Computed values

When InGa3Se2S2 in No. 156 (at 6 GPa) is calculated with r²SCAN+D3(BJ), the one-third of the trace of the high-frequency dielectric tensor is 7.527 and the polarization-averaged long-wavelength refractive index is 2.744. When Na2PdC2 in No. 164 (at 10 GPa) is calculated with rSCAN, the volume is 15 Å3/atom. We ran r²SCAN on Al4PAs2Sb in No. 25 and found that its conduction-band effective mass is 0.29 m_0. When GeSiO4 in No. 44 is calculated with LDA (remark: doubtful: it includes the strain energy of another functional's geometry), the E − E(P-421m ordering) is 6.081 meV/atom. When NbVO4 in No. 10 is calculated with PBE (remark: not the ground state), the DOS within ~0.4 eV of EF is 0.564 states/eV per atom and the largest atomic spin magnetic moment is 1.261 Bohr magnetons. When AlIn2GaO6 in No. 146 ((0001)-plane biaxial strain: -4.5%) is calculated with PBE+D3(BJ), the volume is 11 Å3/atom. When Al4As3P in P-43m is calculated with PBEsol (remark: without LO-TO splitting), the highest Γ-point phonon frequency is 389 cm^-1. When CdHg4S5 in No. 119 is calculated with r²SCAN, the K0 is 59 GPa. We ran PBE on η2-AlCu in C2/m and found that its min. NN distance for Cu is 2.413 Å. When GaN (P63mc) is measured, the volume is 11.52 Å³/atom (diffraction). When zincblende GaN in No. 216 is calculated with PBE, the volume is 12 Å3/atom. When MgZnGe2O6 in No. 146 ((0001)-plane biaxial strain: -1%) is calculated with HSE06@PBE, the computed minimum direct energy gap is 5.133 eV. We ran optB86b-vdW on SrCaTi2O6 in No. 123 (cell parameters taken from BaCaTi2O6) (remark: doubtful) and found that its hole conductivity effective mass (directional harmonic mean) is 1.193 m_0. We ran PBE on AlBP2 in No. 6 (+1% uniaxial deformation along [001]) and found that its conduction-band effective mass is 0.37 m_0. When WMoO6 in No. 99 ((001)-plane biaxial strain: -2.4%) is calculated with PET-OMat-S (machine-learned potential), the E_strained − E_unstrained is 21.09 meV/atom and the average in-plane normal stress (+ tensile, − compressive) is -9.480 GPa. We ran PBEsol on HfTi3Si8 in No. 38 and found that its DOS within ~0.4 eV of EF is 0.289 states/eV per atom. We ran PBE on ScAl3N4 in No. 25 (cell parameters taken from GaAl3N4) (remark: without LO-TO splitting) and found that its highest Γ-point phonon frequency is 775 cm^-1. We ran PBE on ScGaB2N4 in No. 111 and found that its volume is 9 Å3/atom. When HgZnSe2 in No. 156 is calculated with PBEsol (remark: without LO-TO splitting), the highest Γ-point phonon frequency is 208 cm^-1. We ran PBEsol on BaSrTiZrO6 in No. 47 and found that its minimum optical phonon frequency ω_min at the Γ point (imaginary modes negative) is -276.7 cm^-1. We ran WC on a sheet of TaVS2Se2 (remark: doubtful) and found that its DOS within ~0.2 eV of EF is 0.449 states/eV per atom. In the lab, Ta2VO6 (P42/mnm) shows a volume of 11.05 Å³/atom (diffraction). We ran PBE on Ta2VO6 in No. 113 and found that its volume is 12 Å3/atom. When W2MoGe3Si3 in No. 8 (uniaxial [001] strain of +1.5%, laterally clamped) is calculated with SevenNet-0 (machine-learned potential), the E_strained − E_unstrained is 2.511 meV/atom and the axial stress under uniaxial loading (tensile positive) is 3.586 GPa. We ran PBEsol on HfTi2O6 in No. 5 (+4.5% shear deformation between [010] and [100]) and found that its computed minimum direct energy gap is 3.939 eV. When MgSiN2 (wurtzite-derived orthorhombic, Pna21) is measured, the highest zone-centre phonon is 1026 cm⁻¹ (powder, Raman). We ran PET-OMAD-S (machine-learned potential) on MgSiN2 in No. 160 (remark: without LO-TO splitting) and found that its highest Γ-point phonon frequency is 1027 cm^-1.